First-principles data

ScRhIn (space group P-62m, hexagonal) by r²SCAN+rVV10 -> shear modulus of elasticity 37 GPa, Young's modulus of elasticity 100 GPa
Ta3In (space group Fm-3m, cubic) by r2SCAN -> shear modulus of elasticity 31 GPa, Young's modulus of elasticity 88 GPa
ZrPd6Au (space group P4/mmm, tetragonal) by r2SCAN -> shear modulus of elasticity 55 GPa, Young's modulus of elasticity 149 GPa
HfZrTc2 (space group Fm-3m, cubic) by r²SCAN+rVV10 -> shear modulus of elasticity 78 GPa, Young's modulus of elasticity 207 GPa
spinel Cu2GeO4 (space group I41/amd, tetragonal) by r²SCAN+U -> shear modulus of elasticity 61 GPa, Young's modulus of elasticity 157 GPa
Ca11Mg(O2)6F12 (space group P1, triclinic) by r2SCAN -> shear modulus of elasticity 40 GPa, Young's modulus of elasticity 105 GPa
Pb15RhTe24 (space group P1) by r²SCAN+rVV10 -> shear modulus of elasticity 11 GPa, Young's modulus of elasticity 29 GPa
YMg4Ga2 (space group Cmmm, orthorhombic) by r2SCAN -> shear modulus of elasticity 33 GPa, Young's modulus of elasticity 83 GPa
Ba4LuAu7F32 (space group P1, triclinic) by r2SCAN -> shear modulus of elasticity 10 GPa, Young's modulus of elasticity 25 GPa
SrSiO3 (space group Pm-3m) by r²SCAN+rVV10 -> shear modulus of elasticity 168 GPa, Young's modulus of elasticity 407 GPa
BaSrZrNbO6 (space group P4mm, tetragonal) by r2SCAN -> shear modulus of elasticity 93 GPa, Young's modulus of elasticity 236 GPa
SnGe3Te4 (space group R3m, rhombohedral) by r²SCAN+rVV10 -> shear modulus of elasticity 24 GPa, Young's modulus of elasticity 59 GPa [experimental value: SnGe3Te4 (alloy, R3m): shear modulus 16.5 GPa (resonant ultrasound spectroscopy at room temperature), Young's modulus 42.9 GPa (resonant ultrasound spectroscopy at room temperature)]
Cu7Sb (space group P21/m, monoclinic) by r2SCAN -> shear modulus of elasticity 37 GPa, Young's modulus of elasticity 101 GPa
CdTiO3 (space group Pna21) by r²SCAN+rVV10 -> shear modulus of elasticity 88 GPa, Young's modulus of elasticity 227 GPa [experimental value: CdTiO3 (perovskite, Pnma): shear modulus 98 GPa (isotropic aggregate value)]
Y4N3 (space group R-3m) by r²SCAN+D4 -> shear modulus of elasticity 65 GPa, Young's modulus of elasticity 164 GPa
TaW2Si6 (space group C222) by r2SCAN -> shear modulus of elasticity 169 GPa, Young's modulus of elasticity 404 GPa
ilmenite-type sodium niobium oxide by LDA -> shear modulus of elasticity 44 GPa, Young's modulus of elasticity 115 GPa
ScTi2N3 (space group P-3m1) by r2SCAN -> shear modulus of elasticity 191 GPa, Young's modulus of elasticity 463 GPa
AuHf6Mo11O48 (space group P1, triclinic) by r²SCAN+rVV10 -> shear modulus of elasticity 22 GPa, Young's modulus of elasticity 56 GPa
Ba3Sb2O8 (space group R-3m) by r2SCAN -> shear modulus of elasticity 30 GPa, Young's modulus of elasticity 79 GPa
Nb3Mo7 (space group C2/m, monoclinic) by r²SCAN+rVV10 -> shear modulus of elasticity 106 GPa, Young's modulus of elasticity 278 GPa
Hf5GaSn3 (space group P63/mcm, hexagonal) by r2SCAN -> shear modulus of elasticity 78 GPa, Young's modulus of elasticity 194 GPa
PbTe2 (space group I4/mcm) by r2SCAN -> shear modulus of elasticity 16 GPa, Young's modulus of elasticity 42 GPa
BaDyCuTe3 (space group Cmcm, orthorhombic) by r²SCAN+rVV10 -> shear modulus of elasticity 22 GPa, Young's modulus of elasticity 56 GPa
BiPd2SbS2 (space group P21, monoclinic) by r²SCAN+rVV10 -> shear modulus of elasticity 36 GPa, Young's modulus of elasticity 95 GPa
InTi4Se8 (space group R-3m, rhombohedral) by r²SCAN+rVV10 -> shear modulus of elasticity 27 GPa, Young's modulus of elasticity 64 GPa
Pt3Au2 (space group R-3m) by r2SCAN -> shear modulus of elasticity 43 GPa, Young's modulus of elasticity 121 GPa
Y3AsSe2 (space group Immm, orthorhombic) by r2SCAN -> shear modulus of elasticity 48 GPa, Young's modulus of elasticity 120 GPa
CuAl5O8 (space group F-43m) by r²SCAN+rVV10 -> shear modulus of elasticity 93 GPa, Young's modulus of elasticity 244 GPa
titania (space group P3221, trigonal) by r2SCAN -> shear modulus of elasticity 11 GPa, Young's modulus of elasticity 21 GPa [experimental value: TiO2 (phase not stated): Young's modulus 283 GPa (298 K, isotropic average from single-crystal elastic constants); TiO2 (rutile, P42/mnm): shear modulus 115 GPa]
CaCu3Se3 (space group R-3, rhombohedral) by r2SCAN -> shear modulus of elasticity 23 GPa, Young's modulus of elasticity 60 GPa
Ho3Cu4Ge4 (space group Immm, orthorhombic) by r2SCAN -> shear modulus of elasticity 76 GPa, Young's modulus of elasticity 186 GPa